Calculated properties

La3TiO4Cl5 (space group Pnma), -1% biaxial strain in the (100) plane
functional: PBEsol
calculated smallest direct gap: 3.506 eV

As2 O8 Pb1 Ti1 (space group P-3, No. 147)
functional: optB86b-vdW
calculated smallest direct gap: 2.637 eV

Br1 I1 Na2 (space group Imma, No. 74)
functional: GW (G0W0 from PBEsol)
calculated smallest direct gap: 5.675 eV

Al1 Ga2 La1 O6 (space group R-3, No. 148)
functional: PBEsol+D3(BJ)
calculated smallest direct gap: 3.957 eV

Au2 Pb1 S4 Si1 (space group I222, No. 23)
functional: HSE06
calculated smallest direct gap: 2.335 eV

Al1 In3 N6 Sc2 (space group P3m1, No. 156), biaxially strained by +2.4% in the (0001) plane
functional: HSE06
calculated smallest direct gap: 2.454 eV
strain energy per atom: 18.49 meV per atom
mean biaxial stress (tension positive): 10.70 GPa

GeSb4S7 (space group P-3m1), +0.75% biaxial strain in the (0001) plane
functional: LDA
calculated smallest direct gap: 0.329 eV

MgHg2ZnTe4 (space group Pmm2), -3% uniaxial strain along [001]
functional: optB88-vdW
calculated smallest direct gap: 0.348 eV

Pb2HgS2Cl2 (space group C2/m)
functional: rev-vdW-DF2
calculated smallest direct gap: 2.139 eV

Ba1 Na1 Se3 Y1 (space group Cmcm, No. 63), lattice fixed to that of BaYAgSe₃
functional: GW (G0W0 from r²SCAN)
calculated smallest direct gap: 2.980 eV

Ge2 Se8 Si1 Sn1 (space group P-4, No. 81)
functional: PBEsol
calculated smallest direct gap: 1.405 eV

CS2 (space group Cmce), -0.8% biaxial strain in the (001) plane
functional: HSE06+D3
calculated smallest direct gap: 4.272 eV
50th-percentile optical transition energy: 5.287 eV

dialuminum triselenide (space group Pna2₁, No. 33), under an applied pressure of 3 GPa
functional: r2SCAN
calculated smallest direct gap: 1.427 eV
experimental value: Al2Se3 (wurtzite, P63mc) at ambient pressure: band gap = 3.1 eV (298 K)

2H-indium monoarsenide, biaxially strained by -0.8% in the (10-10) plane
functional: HSE06
calculated smallest direct gap: 0.512 eV
strain energy per atom: 1.741 meV per atom
mean biaxial stress (tension positive): -0.925 GPa
experimental value: InAs (wurtzite, P63mc): band gap = 0.48 eV (nanostructure, 10 K, polarized photocurrent spectroscopy)

Li1 Lu1 S2 (space group R-3m, No. 166), biaxially strained by -1.5% in the (0001) plane
functional: DD-r²SCANH
calculated smallest direct gap: 4.726 eV

Al1 C4 Cu1 N4 (space group P-43m, No. 215)
functional: v2-sregTM
calculated smallest direct gap: 3.066 eV